Calculated properties

PET-OMat-S+D3(BJ) (machine-learned potential) run on H6VO3F3 in #160 finished: mean atomic volume = 9.5 Å3/atom
r2SCAN run on LaYTi2O6 in #123 finished: crystallographic density D_x = 5.876 g/cm³, mean nearest-neighbor separation = 2.100 Å, lattice constant a = 3.901 Å, unit-cell parameter c = 7.792 Å, average nearest-neighbor distance at the 6-coordinate Ti site = 1.950 Å
DD-r2SCANH run on Sb2S3 in #11 finished: calculated min. direct gap = 1.660 eV; vs measured: Sb2S3 (Pnma): smallest direct gap 1.72 eV (single crystal, optical absorption)
r2SCAN run on MnCu2Ga in P4/mmm (remark: not the ground state) finished: net magnetic moment μ = 0.93 μB/atom
LDA run on KAgCl3 in #167, +1.6% biaxial strain in the (0001) plane finished: DOS near E_F (about ±0.2 eV) = 0.278 states/eV per atom, E_strained − E_unstrained = 1.946 meV/atom, direction-averaged in-plane stress σ_ip (positive for tension) = 0.848 GPa
PBEsol run on Ta3CaN in #63 finished: calculated band gap = 0.00 eV
EAM (force field) run on Fe7Ni in #47, +2% biaxial strain in the (100) plane, other dimensions held finished: E_strained − E_unstrained = 10.81 meV/atom, direction-averaged in-plane stress σ_ip (positive for tension) = 7.275 GPa
r2SCAN run on AgNCO in #2 (remark: doubtful: it includes the strain energy of another functional's geometry) finished: ΔH_f = 0.35 eV per atom
PET-OMAD-S (machine-learned potential) run on Mg6TiO8 in #225, -1% uniaxial strain along [001] (remark: without LO-TO splitting) finished: highest Γ-point phonon frequency = 644 cm⁻¹
SCAN run on RbZn2I5 in #5 finished: electron band mass = 0.39 m₀
r2SCAN+D4 run on POCl3 in #31 (remark: doubtful) finished: directionally averaged hole effective mass (harmonic mean) = 2.795 m₀
r2SCAN run on CuO in #64 finished: mean atomic volume = 10.3 Å3/atom; vs measured: CuO (C2/c): volume 10.13 Å³/atom (diffraction)
PET-OMAD-S+D3(BJ) (machine-learned potential) run on VNbO5 in #129, +1.5% uniaxial strain along [100], other dimensions held finished: E_strained − E_unstrained = 1.707 meV/atom, uniaxial normal stress (compression negative) = 2.869 GPa
PBE0-1/3 run on Ir8Te5S7 in P1, -2.4% biaxial strain in the (001) plane finished: calculated min. direct gap = 1.687 eV, optical transition energy (median) = 4.665 eV
PET-MAD-S 1.6 (machine-learned potential) run on InAl4BN6 in Cm finished: lowest q = 0 optical phonon frequency ν_opt (minus sign if imaginary) = -280.5 cm⁻¹
r2SCAN+rVV10 run on NbMo3SSe7 in Pm finished: calculated band gap = 0.00 eV
optB86b-vdW run on Be2Si2P3As in #1, P1 order with 58% unlike pairs (remark: doubtful: it includes the strain energy of another functional's geometry) finished: relative energy E_rel (reference: C2 ordering) = 38.44 meV/atom
r2SCAN run on PbGe4O9 in #5, +2.4% uniaxial strain along [100] finished: lattice constant a = 7.543 Å, unit-cell parameter b = 11.42 Å, unit-cell parameter c = 4.657 Å, crystallographic density D_x = 5.889 g/cm³, mean nearest-neighbor separation = 1.811 Å, minimum first-shell distance around Ge = 1.738 Å; vs measured: PbGe4O9 (C2): a = 7.328, b = 11.447 Å (diffraction structure determination, on the paper's own axes); unstrained PbGe4O9 (otjisumeite): density 5.77 g/cm³ (single crystal, calculated from X-ray cell)
PBEsol run on PdCo2PtIn2 in #156 finished: lowest q = 0 optical phonon frequency ν_opt (minus sign if imaginary) = 80.64 cm⁻¹
HSE06+D3 run on C4H9NO4Se in #7 finished: minimum first-shell distance around O = 1.037 Å, longest O bond length in the first coordination shell = 1.273 Å
LDA run on NaNbO3 in #99 finished: mean atomic volume = 11.9 Å3/atom; vs measured: NaNbO3 (Pbcm): volume 11.88 Å³/atom (diffraction)
PBEsol run on ZrTiTa2N4 in #25, +1% biaxial strain in the (001) plane finished: mean atomic volume = 10.7 Å3/atom
TASK run on C6H2B2Cl2O4 in #2 (remark: doubtful) finished: electron band mass = 2.99 m₀
GW (G0W0@PBEsol) run on Mg2PbZnTe4 in #6, +1.5% uniaxial strain along [100], other dimensions held finished: calculated band gap = 1.21 eV
PET-OMat-S (machine-learned potential) run on ZnSiO3 in #72, +1% uniaxial strain along [001] finished: E_strained − E_unstrained = 0.763 meV/atom, uniaxial normal stress (compression negative) = 1.717 GPa
HSE06 run on LaAlO3 in #74 finished: mean atomic volume = 10.8 Å3/atom; vs measured: LaAlO3 (Pm-3m): volume 11.11 Å³/atom (diffraction)
MACE-MPA-0 (machine-learned potential) run on Ti3Ru2Mg3 in P-62m (remark: without LO-TO splitting) finished: highest Γ-point phonon frequency = 307 cm⁻¹
vdW-DF3-opt1 run on Ti4AgAl5 in P4/mmm finished: mean atomic volume = 16.0 Å3/atom
PBEsol run on Mn3Pd2Ni in #74 finished: DOS near E_F (about ±0.4 eV) = 0.614 states/eV per atom, spin polarisation in the vicinity of the Fermi level = -38.86 %, largest atomic spin magnetic moment = 3.819 Bohr magnetons
HSE06 run on Ta3Cr4 in #139 finished: ΔH_f = 0.54 eV per atom
r2SCANh run on MgZnGeSiAs4 in #82, +2.4% uniaxial strain along [110] finished: calculated min. direct gap = 1.669 eV
r2SCAN run on Ba2Cu4Zn3Ga in P-4m2 finished: ΔH_f = -0.12 eV per atom